First-principles data

We ran HSE06 on triclinic AgMnInS3 (P1, No. 1) (+2% biaxial strain in the (001) plane) and found that its atomic volume is 24 Å^3/atom.

When hexagonal gallium monophosphide (+1% biaxial strain in the (11-20) plane) is calculated with GFN1-xTB (tight binding), the atomic volume is 23 Å^3/atom. In experiments on unstrained GaP (F-43m), the volume is 20.24 Å³/atom (diffraction).